Crystal & Space group & System & Functional & Remark & Volume per atom [Å³/atom] & experiment \\
\hline
LaRu$_3$Si$_2$ & P6/mmm, hexagonal & (0001)-plane biaxial strain: -2.4% & MACE-MPA-0 (machine-learned potential) & - & 17 & unstrained LaRu3Si2 (P63/m): volume = 16.55 Å³/atom (diffraction) \\
TaNb$_5$N$_6$ & Cm, monoclinic & - & PBE & - & 11 & - \\
Hf$_4$C$_3$N & Pm-3m, cubic & - & PW91 & - & 12 & - \\
Co3NiSi4 & R3 & at 12 GPa & SevenNet-l3i5 (machine-learned potential) & - & 10 & - \\
Rb$_3$Au$_3$Sb$_2$ & R-3m, rhombohedral & - & PET-OMAD-S (machine-learned potential) & - & 32 & volume = 32.49 Å³/atom (diffraction) \\
In$_2$GaAlN$_4$ & Pm, monoclinic & ε_[010] = -1%, uniaxial & PET-OMat-S (machine-learned potential) & - & 14 & - \\
B2 TiCo & Pm-3m & - & PBE & doubtful & 13 & - \\
zinc-blende BeSe & F-43m, cubic & - & revPBE & - & 17 & - \\
Mn$_4$Te$_3$Se & Pm-3m, cubic & - & SevenNet-l3i5 (machine-learned potential) & not the ground state & 23 & - \\
rock-salt ScN & - & - & optB88-vdW & - & 11 & volume = 10.94 Å³/atom (diffraction) \\
TiMoCo4 & F-43m & - & PET-OMat-S (machine-learned potential) & - & 12 & - \\
L21 AuAgZn$_2$ & - & (001)-plane biaxial strain: +2.4% & BLYP & - & 18 & unstrained AuAgZn2 (Fm-3m): volume = 15.60 Å³/atom (diffraction) \\